{"formula": "tetragonal W2Hf3C5", "sg": "I-4m2", "xc": "PET-MAD-S 1.6 (machine-learned potential)", "elastic stiffness coefficient c44 [GPa]": 77.95, "VRH Poisson's ratio": 0.344, "aggregate compressional wave velocity VP [km/s]": 5.062, "transverse sound velocity vt of the polycrystalline aggregate [km/s]": 2.469, "Debye temperature ΘD from the average sound velocity [K]": 338.6}
{"formula": "MnCoTi2O6", "sg": "R3", "xc": "PET-OMat-S (machine-learned potential)", "remark": "not the ground state", "elastic stiffness coefficient c44 [GPa]": 54.87, "VRH Poisson's ratio": 0.321, "aggregate compressional wave velocity VP [km/s]": 7.291, "transverse sound velocity vt of the polycrystalline aggregate [km/s]": 3.747, "Debye temperature ΘD from the average sound velocity [K]": 563.6}
{"formula": "cubic Li2NaAs", "sg": "Fm-3m", "xc": "SCAN", "elastic stiffness coefficient c44 [GPa]": 29.73, "VRH Poisson's ratio": 0.185, "aggregate compressional wave velocity VP [km/s]": 4.958, "transverse sound velocity vt of the polycrystalline aggregate [km/s]": 3.083, "Debye temperature ΘD from the average sound velocity [K]": 399.7}
{"formula": "trigonal Al3PAs2", "sg": "P3m1", "case": "at the lattice parameters of Ga3PAs2", "xc": "PET-OMAD-S (machine-learned potential)", "elastic stiffness coefficient c44 [GPa]": 32.33, "VRH Poisson's ratio": 0.290, "aggregate compressional wave velocity VP [km/s]": 6.153, "transverse sound velocity vt of the polycrystalline aggregate [km/s]": 3.349, "Debye temperature ΘD from the average sound velocity [K]": 398.1}
{"formula": "RuCoSi4", "sg": "R-3m", "xc": "PET-OMat-S (machine-learned potential)", "elastic stiffness coefficient c44 [GPa]": 67.82}
{"formula": "tetragonal Mn5CdTe", "sg": "P4/mmm", "xc": "MACE-MPA-0 (machine-learned potential)", "elastic stiffness coefficient c44 [GPa]": 47.16, "highest Γ-point phonon frequency of the simulation cell [cm^-1]": 203.4}
{"formula": "cubic lithium zinc nitride (LiZnN)", "sg": "F-43m", "xc": "DFT (PBE)", "elastic stiffness coefficient c44 [GPa]": 67.17, "VRH Poisson's ratio": 0.204, "aggregate compressional wave velocity VP [km/s]": 6.855, "transverse sound velocity vt of the polycrystalline aggregate [km/s]": 4.178, "Debye temperature ΘD from the average sound velocity [K]": 638.6}
{"formula": "rhombohedral Sn3Ge7", "sg": "R3m", "xc": "PET-OMat-S (machine-learned potential)", "elastic stiffness coefficient c44 [GPa]": 24.94, "VRH Poisson's ratio": 0.258, "Vickers hardness (empirical model) [GPa]": 4.070, "aggregate compressional wave velocity VP [km/s]": 3.995, "transverse sound velocity vt of the polycrystalline aggregate [km/s]": 2.281, "Debye temperature ΘD from the average sound velocity [K]": 249.4}
{"formula": "trigonal Sc3In2AlN6", "sg": "P3m1", "xc": "PET-MAD-S 1.6 (machine-learned potential)", "elastic stiffness coefficient c44 [GPa]": 57.31, "VRH Poisson's ratio": 0.338, "aggregate compressional wave velocity VP [km/s]": 6.799, "transverse sound velocity vt of the polycrystalline aggregate [km/s]": 3.366, "Debye temperature ΘD from the average sound velocity [K]": 465.6}
{"formula": "TaNb2Ru3", "sg": "P4/mmm", "xc": "SevenNet-0 (machine-learned potential)", "elastic stiffness coefficient c44 [GPa]": 30.82, "VRH Poisson's ratio": 0.466}
{"formula": "fcc platinum", "xc": "DFT (r2SCAN)", "elastic stiffness coefficient c44 [GPa]": 57.96, "VRH Poisson's ratio": 0.411, "aggregate compressional wave velocity VP [km/s]": 4.033, "transverse sound velocity vt of the polycrystalline aggregate [km/s]": 1.568, "Debye temperature ΘD from the average sound velocity [K]": 213.1, "measured": "C44 = 76.5 GPa (single crystal, 300 K), Poisson's ratio = 0.387 (polycrystal, 291 K, pure, cast), longitudinal speed of sound = 4.15 km/s, transverse speed of sound = 1.67 km/s (polycrystal, 293 K), Debye temperature = 235 K (from the heat capacity)"}
{"formula": "ThRu2Ge2", "sg": "I4/mmm", "xc": "SevenNet-0 (machine-learned potential)", "elastic stiffness coefficient c44 [GPa]": 17.08, "VRH Poisson's ratio": 0.398, "aggregate compressional wave velocity VP [km/s]": 4.228, "transverse sound velocity vt of the polycrystalline aggregate [km/s]": 1.738, "Debye temperature ΘD from the average sound velocity [K]": 221.2}